Simulation summary

r2SCAN run on C₃Hf₆N₄ (No. 146) finished: volume per atom = 12.9 A^3/atom
HSE06 run on molybdenum dioxide (No. 225), temperature: 300 finished: Γ_4ph/Γ_total of heat-carrying phonons (HSE06, 300 K) = 2 %, phonon mean free path at 50% cumulative lattice thermal conductivity at 300 K (BTE, HSE06) = 66.3 nm
r2SCAN run on Ag₃Cu₃P₂S₈ (No. 1) finished: calculated bandgap = 1.46 eV; vs experiment: Ag1.5Cu1.5PS4 (alloy, Pmn21): band gap = 2.37 eV (diffuse reflectance)
r²SCAN+D4 run on CdI₂Sb₂ (No. 166) finished: shear elastic modulus = 10 GPa, Young's modulus (Y) = 25 GPa
HSE06 run on bismuth oxysulfide (No. 58) (remark: with spin-orbit coupling) finished: energy above the convex hull of competing phases = 70 meV atom⁻¹
r²SCAN+rVV10 run on Ge₂K₅Se₅ (No. 2) finished: volume per atom = 30.9 A^3/atom
r2SCAN run on Pb6Bi4SnTe11Se2 (P-1) finished: density ρ = 7.26 g/cc, energy above the convex hull of competing phases = 34 meV atom⁻¹, cohesive energy E_c = 2.85 eV atom⁻¹
r²SCAN+U run on AlF₁₂Mn₂Na₅ (1 1̄ 1) (No. 2) finished: surface energy γ = 0.53 J/m2